Simulation summary

Task: estimate the PET-OMat-S (machine-learned potential) result for a neutral N vacancy (V(N)) (site 5 of 5) in Al2B3N5 (Cm) (30-atom cell, from the pure elements).
Answer: E_f 6.20 eV

Task: estimate the DFT-PBEsol result for a neutral Sc vacancy (V(Sc)) (7-fold site) in Sc2CSe (R3m) (28-atom cell, from the pure elements) (remark: doubtful: it includes the strain energy of another functional's geometry).
Answer: E_f 5.47 eV

Task: estimate the DFT-PBE result for the (10-10) surface plane of C14 Co2Ta (P63/mmc) (12.4 Å film).
Answer: vacuum work function 4.30 eV

Task: estimate the DFT-PBE result for LuNaS2 (R-3m).
Answer: calculated VBM–CBM gap 2.19 eV

Task: estimate the DFT-PBE result for a neutral La vacancy in LaYAl6 (P-6m2) (48-atom cell, from the pure elements) (remark: doubtful: it includes the strain energy of another functional's geometry).
Answer: E_f 3.39 eV

Q: What does PBE0@PBE give for a sheet of SnSSe (P3m1) (1 layer)?
A: The calculated VBM–CBM gap is 2.31 eV.
In the lab, SnSSe (alloy, P-3m1) shows a band gap of 1.59 eV (nanostructure, diffuse reflectance).

Q: What does DFT-PBE give for a Cd dopant on an In site (Cd(In)) in a sheet of GaInSSe (1 in 9) (remark: doubtful: the moment doesn't fit the electron count, so bands are partly filled on this k-mesh)?
A: The cell spin magnetic moment is 0.596 μ_B and the maximum spin magnetic moment on a single atom is 0.070 μ_B.

Task: estimate the DFT-PBEsol result for a Mn dopant on a Cr site (Mn(Cr)) in TiCrN2 (P4/mmm) (1 in 8).
Answer: average DOS within approximately ±0.4 eV of the Fermi level 0.469 states/eV per atom, spin polarization near the Fermi level 10.82 %, cell spin magnetic moment 19.49 μ_B and maximum spin magnetic moment on a single atom 2.766 μ_B

Q: What does DFT (LDA) give for a neutral I antisite on the Bi site (I(Bi)) in demicheleite-(I) (BiSI) (Pnma) (24-atom cell, from the pure elements) (remark: doubtful: it includes the strain energy of another functional's geometry)?
A: The E_f is 2.15 eV.

Task: estimate the DFT-PBE result for a sheet of SbGaSe2Te (R3m) (3 layers) (remark: doubtful).
Answer: vacuum work function 4.12 eV

Task: estimate the mBJ result for In4SbAsP2 (P-42m).
Answer: orientationally averaged effective hole mass (harmonic average) 0.112 m_e

Task: estimate the DFT-PBEsol result for a neutral O vacancy (4-fold site) in In2Ge2O7 (Fd-3m) (44-atom cell).
Answer: average nearest-neighbor outward relaxation at the defect site -0.077 Å and largest displacement of a host atom 0.077 Å

Q: What does PET-MAD-S 1.6 (machine-learned potential) give for Zr substituting for Na in NaGa4 (I4/mmm) (1 in 5)?
A: The substitutional energy is 0.32 eV.

Q: What does DFT-PBEsol give for the (010) surface plane of SnGeSb2Te5 (Cm) (6.1 Å film)?
A: The calculated direct gap Eg,dir is 0.584 eV.

Task: estimate the rVV10 result for a P dopant on a S site (P(S)) in MoWS2Te2 (P-6m2) (under -1.6% of biaxial strain in the (0001) plane (on the ordered crystal's own axes), 1 in 8).
Answer: a 3.344 Å, c-axis lattice parameter 13.33 Å, ⟨dNN⟩ (dopant site, 3-fold coordination) 2.479 Å and ΔV/V (per-atom volumes) -0.741 %

Q: What does DFT-PBEsol give for the (010) surface plane of MoP2 (Cmc21) (5.6 Å film)?
A: The average nearest-neighbor distance ⟨dNN⟩ is 2.280 Å, the film thickness measured between the outermost atomic centers is 4.543 Å and the minimum nearest-neighbour distance is 2.197 Å.

Q: What does SevenNet-0+D3(BJ) (machine-learned potential) give for a Hg dopant on an Al site (Hg(Al)) in rhombohedral AlBiO3 (R3c) (1 in 8)?
A: The substitutional energy is 8.59 eV.

Task: estimate the PBE+D3(BJ) result for a Cl dopant on a S site (Cl(S)) (next to 3 Mo) in VMoS4 (P-6m2) (1 in 16).
Answer: average DOS within approximately ±0.4 eV of the Fermi level 0.415 states/eV per atom, spin polarization near the Fermi level -8.52 %, cell spin magnetic moment 1.291 μ_B and maximum spin magnetic moment on a single atom 0.294 μ_B

Q: What does HSE06@PBE give for the (101) surface of Bi2O2Se (I4/mmm) (3.7 Å film)?
A: The calculated VBM–CBM gap is 2.40 eV.

Task: estimate the DFT-PBEsol result for the (11-20) surface plane of CoMnGe (P63/mmc) (8.0 Å film).
Answer: magnetization M 1.16 μB/atom

Q: What does DFT-PBEsol give for ZrGe2 (Cmcm)?
A: The calculated VBM–CBM gap is 0.00 eV.
In the lab, it shows a band gap of 0 eV (oC12 (ZrSi2), a metal, no gap).

Task: estimate the DFT (LDA) result for the (110) surface of chalcopyrite ZnGeP2 (I-42d) (7.8 Å film) (remark: doubtful: it includes the strain energy of another functional's geometry).
Answer: surface energy per unit area 0.98 J m⁻²

Q: What does PBE+U give for Cu3AgSO (R3m) (remark: doubtful: it relaxed to a cell whose proportions differ from the given one's by over 8%)?
A: The electron effective mass is 0.53 m_e.

Task: estimate the DFT-PBEsol result for ZrSrO2 (R3m).
Answer: E_f -2.47 eV/atom

Task: estimate the DFT (LDA) result for NbTaS2Te2 (P-6m2) (remark: doubtful).
Answer: average DOS within approximately ±0.4 eV of the Fermi level 0.796 states/eV per atom

Q: What does DFT-PBEsol give for a neutral Sc vacancy (V(Sc)) in GaScMgO4 (R3m) (28-atom cell, from the pure elements)?
A: The E_f is 13.68 eV.

Task: estimate the PBE+D2 result for a sheet of SnGePCl (Pmn21) (1 layer).
Answer: electron affinity 4.46 eV

Q: What does GFN1-xTB (tight binding) give for TiSi4C5 (R3m)?
A: The calculated largest energy gap near the Fermi level is 0.561 eV and the calculated HOMO-LUMO energy gap ΔEHL is 0.561 eV.

Q: What does DFT-PBE give for a Nb dopant on a Ti site (Nb(Ti)) in TiS2 (I41/amd) (1 in 8) (remark: doubtful: it includes the strain energy of another functional's geometry)?
A: The substitutional energy is 0.86 eV.

Task: estimate the HSE06@PBE result for the (11-20) surface plane of Zn2HgTe3 (P3m1) (4.4 Å film).
Answer: calculated VBM–CBM gap 2.66 eV

Task: estimate the r2SCAN+D3(BJ) result for Th4O4Se3S (I4mm).
Answer: mean high-frequency relative permittivity 7.304 and orientationally averaged refractive index in the long-wavelength limit 2.703

Q: What does MACE-MPA-0 (machine-learned potential) give for LuYO3 (P3m1)?
A: The E_f is -3.70 eV/atom.